1. MgGeAs2 [I-42d]: Boltzmann equation in the hybrid HSE06 off-diagonal share of the lattice thermal conductivity at room temperature in an HSE06 BTE calculation 1.01 %, ratio of κL along the most conductive direction to that along the least conductive at room temperature (Boltzmann transport, HSE06) 1.15, lowest principal lattice thermal conductivity (LTC) at room temperature from an HSE06 phonon BTE calculation 14.98 W/m-K, HSE06-BTE average phonon linewidth normalized by frequency at room temperature 0.61 %, average lattice thermal conductivity at room temperature (HSE06) 15.7 W/m-K
2. Bi2CaMg2 [No. 164]: Boltzmann equation in the hybrid HSE06 off-diagonal share of the lattice thermal conductivity at room temperature in an HSE06 BTE calculation 1.24 %, HSE06 anisotropy ratio (max/min) of the lattice thermal conductivity at room temperature 1.06, lowest principal lattice thermal conductivity κ_lat at room temperature with the HSE06 hybrid functional 4.34 W/m-K, mean fractional phonon linewidth ⟨Γ/ω⟩ at room temperature from HSE06 1.6 %, average κL at room temperature (HSE06, BTE) 4.42 W/m-K [measured: thermal conductivity 2.9 W/(m K) (polycrystal, 302 K, less the electrons' part)]
3. ordered CuIn0.5Al0.5SeS [No. 1]: Boltzmann equation in the hybrid HSE06 off-diagonal share of the lattice thermal conductivity at room temperature in an HSE06 BTE calculation 1.63 %, ratio of κL along the most conductive direction to that along the least conductive at room temperature (Boltzmann transport, HSE06) 1.11, lowest principal lattice thermal conductivity (LTC) at room temperature from an HSE06 phonon BTE calculation 5.21 W/m-K, HSE06-BTE average phonon linewidth normalized by frequency at room temperature 3.00 %, average lattice thermal conductivity at room temperature (HSE06) 5.54 W/m-K
4. CaSn(BO3)2 [R-3]: Boltzmann equation in the hybrid HSE06 off-diagonal share of the lattice thermal conductivity at room temperature in an HSE06 BTE calculation 2.25 %, ratio of κL along the most conductive direction to that along the least conductive at room temperature (Boltzmann transport, HSE06) 1.75, lowest principal lattice thermal conductivity κ_lat at room temperature with the HSE06 hybrid functional 7.21 W/m-K, HSE06-BTE average phonon linewidth normalized by frequency at room temperature 1.24 %, average κL at room temperature (HSE06, BTE) 10.82 W/m-K
5. As2Mg2Zn [No. 156]: Boltzmann equation in the hybrid HSE06 off-diagonal share of the lattice thermal conductivity at room temperature in an HSE06 BTE calculation 12.87 %, ratio of κL along the most conductive direction to that along the least conductive at room temperature (Boltzmann transport, HSE06) 1.64, lowest principal lattice thermal conductivity (LTC) at room temperature from an HSE06 phonon BTE calculation 1.21 W/m-K, HSE06-BTE average phonon linewidth normalized by frequency at room temperature 4.34 %, average lattice thermal conductivity at room temperature (HSE06) 1.73 W/m-K
6. cadmium metagermanate ilmenite: Boltzmann equation in the hybrid HSE06 off-diagonal share of the lattice thermal conductivity at room temperature in an HSE06 BTE calculation 3.98 %, ratio of κL along the most conductive direction to that along the least conductive at room temperature (Boltzmann transport, HSE06) 1.41, lowest principal lattice thermal conductivity (LTC) at room temperature from an HSE06 phonon BTE calculation 6.45 W/m-K, HSE06-BTE average phonon linewidth normalized by frequency at room temperature 1.83 %, average lattice thermal conductivity at room temperature (HSE06) 8.19 W/m-K
7. As2CaO8Zr [No. 119]: Boltzmann equation in the hybrid HSE06 off-diagonal share of the lattice thermal conductivity at room temperature in an HSE06 BTE calculation 4.38 %, ratio of κL along the most conductive direction to that along the least conductive at room temperature (Boltzmann transport, HSE06) 1.49, lowest principal lattice thermal conductivity (LTC) at room temperature from an HSE06 phonon BTE calculation 7.24 W/m-K, mean fractional phonon linewidth ⟨Γ/ω⟩ at room temperature from HSE06 1.6 %, average κL at room temperature (HSE06, BTE) 8.42 W/m-K
8. ordered Ge0.125Si0.875 [No. 215]: Boltzmann equation in the hybrid HSE06 off-diagonal share of the lattice thermal conductivity at room temperature in an HSE06 BTE calculation 0.00 %, ratio of κL along the most conductive direction to that along the least conductive at room temperature (Boltzmann transport, HSE06) 1.00, lowest principal lattice thermal conductivity (LTC) at room temperature from an HSE06 phonon BTE calculation 70.88 W/m-K, HSE06-BTE average phonon linewidth normalized by frequency at room temperature 0.30 %, average lattice thermal conductivity at room temperature (HSE06) 70.88 W/m-K
9. BF3Mg3O3 [No. 176]: Boltzmann equation in the hybrid HSE06 off-diagonal share of the lattice thermal conductivity at room temperature in an HSE06 BTE calculation 5.38 %, ratio of κL along the most conductive direction to that along the least conductive at room temperature (Boltzmann transport, HSE06) 2.50, lowest principal lattice thermal conductivity (LTC) at room temperature from an HSE06 phonon BTE calculation 7.47 W/m-K, HSE06-BTE average phonon linewidth normalized by frequency at room temperature 1.10 %, average lattice thermal conductivity at room temperature (HSE06) 11.2 W/m-K
10. ZrGeO4 [I41/a]: Boltzmann equation in the hybrid HSE06 off-diagonal share of the lattice thermal conductivity at room temperature in an HSE06 BTE calculation 3.03 %, ratio of κL along the most conductive direction to that along the least conductive at room temperature (Boltzmann transport, HSE06) 1.62, lowest principal lattice thermal conductivity (LTC) at room temperature from an HSE06 phonon BTE calculation 9.23 W/m-K, mean fractional phonon linewidth ⟨Γ/ω⟩ at room temperature from HSE06 1.1 %, average lattice thermal conductivity at room temperature (HSE06) 13.07 W/m-K
11. Sr3GeO [Pnma]: Boltzmann equation in the hybrid HSE06 off-diagonal share of the lattice thermal conductivity at room temperature in an HSE06 BTE calculation 15.92 %, ratio of κL along the most conductive direction to that along the least conductive at room temperature (Boltzmann transport, HSE06) 1.05, lowest principal lattice thermal conductivity (LTC) at room temperature from an HSE06 phonon BTE calculation 1.92 W/m-K, HSE06-BTE average phonon linewidth normalized by frequency at room temperature 2.95 %, average lattice thermal conductivity at room temperature (HSE06) 2 W/m-K
12. O9SnV3 [No. 9]: Boltzmann equation in the hybrid HSE06 off-diagonal share of the lattice thermal conductivity at room temperature in an HSE06 BTE calculation 54.16 %, mean fractional phonon linewidth ⟨Γ/ω⟩ at room temperature from HSE06 6.6 %